RaHfSe3 (No. 194) was studied in r²SCAN, where its calculated band gap equals 0.1 eV.

Ca9Bi2Te6 (No. 36) was studied in HSE06, where its calculated band gap equals 1.1 eV.

TiSi2O6 (No. 5) was studied in HSE06, where its calculated band gap equals 6.2 eV.

NiRh3 (Pmmn) was studied in r²SCAN, where its calculated band gap equals 0.0 eV.

Within HSE06, AgGaP2S6 (P312) is found to have a calculated band gap of 2.2 eV.

NaTaO2(SO4) (No. 140) was studied in HSE06, where its calculated band gap equals 4.6 eV.

Within r²SCAN, Mn2IrAu (P4/nmm) is found to have a calculated band gap of 0.0 eV.

Within HSE06, Sr2Pt(OH)2S2 (No. 12) is found to have a calculated band gap of 1.9 eV.

Ga2ZrO5 (No. 63) was studied in HSE06, where its calculated band gap equals 5.2 eV.

Mg2InTaO6 (No. 146) was studied in HSE06, where its calculated band gap equals 5.5 eV.

Within HSE06, La2MgTiO6 (lanthanum magnesium titanate) (No. 14) is found to have a calculated band gap of 5.0 eV.

Pb2O3 (dilead trioxide) (No. 148) was studied in HSE06 with spin-orbit coupling, where its calculated band gap equals 2.6 eV.

ZnAlSbTe (No. 31) was studied in HSE06, where its calculated band gap equals 2.2 eV.

Within r2SCAN+rVV10, SrCaHf2O6 (No. 11) is found to have a calculated band gap of 4.8 eV.

BaSrSiO4 (No. 62) was studied in HSE06, where its calculated band gap equals 6.5 eV.

Ag2ZnBr2Cl2 (No. 216) was studied in HSE06, where its calculated band gap equals 3.0 eV.

Within HSE06, Nd4Si2O7Se3 (No. 141) (remark: 4f levels left out) is found to have a calculated band gap of 3.3 eV.

Al4SiC4 (No. 186) was studied in evGW0, where its calculated band gap equals 2.3 eV. In experiments on Al4SiC4 (P63mc), the band gap is 2.5 eV (hexagonal wurtzite-type Al4SiC4, phase modulated spectroscopic ellipsometry).

Within HSE06, CsTb5S8 (No. 12) (remark: 4f levels left out) is found to have a calculated band gap of 3.0 eV.

Within HSEsol, Li4Sr2CaSi2N6 (C2/m) is found to have a calculated band gap of 3.3 eV.

Within evGW0, TlIn7P8 (No. 216) is found to have a calculated band gap of 1.1 eV.

Within HSE06, KIn6SbAs4Te2 (P-4m2) is found to have a calculated band gap of 0.5 eV.

Within HSE06, WOsSi (No. 216) is found to have a calculated band gap of 0.0 eV.

Zn9In(CN2)10 (No. 1) was studied in HSE06, where its calculated band gap equals 3.2 eV.

Gd2Ge2O7 (P1) was studied in r²SCAN, where its calculated band gap equals 4.1 eV.

LaWO4Cl (No. 14) was studied in r²SCAN, where its calculated band gap equals 2.6 eV.

Within HSE06+D3, LaAlN2 (No. 122) is found to have a calculated band gap of 3.3 eV.

Within GW (G₀W₀@r2SCAN), MoOF4 (molybdenum tetrafluoride oxide) (No. 79) is found to have a calculated band gap of 7.0 eV.

Within r²SCAN, NaCmGe38Se8S32 (P-1) is found to have a calculated band gap of 0.4 eV.

Within DD-RSH-CAM with spin-orbit coupling, RbLi6(BO3)2F (No. 62) is found to have a calculated band gap of 9.2 eV.

Within HSE06, Na2ScSbSe4 (R-3m) is found to have a calculated band gap of 1.5 eV.

Within HSE06, Ta5V16S40 (No. 10) is found to have a calculated band gap of 0.0 eV.